DFT results

crystal	space group	case	theory	remark	result	experiment
V2WMoSi4	No. 25	-	PBEsol	-	theoretical band gap 0.00 eV	-
Sc3In3GaN7	No. 160	(0001) in-plane biaxial strain of -1%	PBEsol	doubtful	static k value 46.1	-
Cd3SeC3	No. 187	keeping the Ca3SeC3 lattice	vdW-DF3-opt2	-	electronic DOS in a window of about ±0.2 eV centered on the Fermi energy 0.471 states/eV per atom	-
Ag2Ga2S3Te	No. 5	-	r2SCAN	-	effective mass of electrons 0.15 m_e	-
Mg3ZnO4	No. 25	(001) in-plane biaxial strain of +1.5%	r2SCAN	-	mean κ_lat (T = 300 K) 23.73 W/(m K); directionally averaged lattice thermal conductivity at 300 K without isotope scattering 24.52 W/(m K)	-
KNaCdSnS4	No. 82	-	vdW-DF-cx	doubtful: it relaxed to a cell whose proportions differ from the given one's by over 8%	mean atomic volume 26.4 Å^3/atom	-
PbLaAuSeTe2	No. 63	-	HSE06	-	ΔEf -0.97 eV/atom	-
CuVO3	No. 8	-	AK13	doubtful	mean clamped-ion dielectric constant 7.543; orientationally averaged refractive index in the long-wavelength limit 2.746	-
ZrCo2As2	I4/mmm	-	MACE-MPA-0 (machine-learned potential)	-	lowest optical phonon frequency at Γ (imaginary shown as negative) 79.78 cm^-1	-
Ga2Al4P3As3	P-4m2	-	PBEsol	doubtful	mean clamped-ion dielectric constant 9.777; mean κ_lat (T = 300 K) 29.85 W/(m K); lattice thermal conductivity κ⊥ (normal to c) at 300 K 35.10 W/(m K); κph ∥ c at 300 K 19.33 W/(m K); directionally averaged lattice thermal conductivity at 300 K without isotope scattering 30.25 W/(m K); orientationally averaged refractive index in the long-wavelength limit 3.127	-
Ni2Pt2Al	No. 12	-	PBEsol	without LO-TO splitting	highest-frequency Γ mode without LO–TO splitting 323 cm^-1	-
InGa3P4	No. 215	keeping the InGa3As4 lattice	PET-OMat-S+D3(BJ) (machine-learned potential)	-	lowest optical phonon frequency at Γ (imaginary shown as negative) 82.60 cm^-1	-
W2GaC	No. 160	-	HSE06	-	electronic DOS in a window of about ±0.2 eV centered on the Fermi energy 0.454 states/eV per atom; avg. Fermi velocity vF 5.847 10⁵ m/s	-
Ba2MnTeO6	No. 225	(001) in-plane biaxial strain of -1.5%	HSE06	not the ground state	largest local magnetic moment (spin contribution) 4.393 μB; strain-induced change in total energy 4.029 meV/atom; avg. in-plane stress (+ = tension) -3.206 GPa	unstrained Ba2MnTeO6 (Fm-3m): ordered moment 4.34 μB (for Mn, 2.1 K, neutron powder diffraction)
LiNbPtCd	No. 216	-	PET-OMat-S (machine-learned potential)	-	mean atomic volume 16.4 Å^3/atom	-
LiLa2CuO2Se2	No. 115	-	AM05	-	mean clamped-ion dielectric constant 7.010; orientationally averaged refractive index in the long-wavelength limit 2.648; birefringence (ne − no) -0.168	-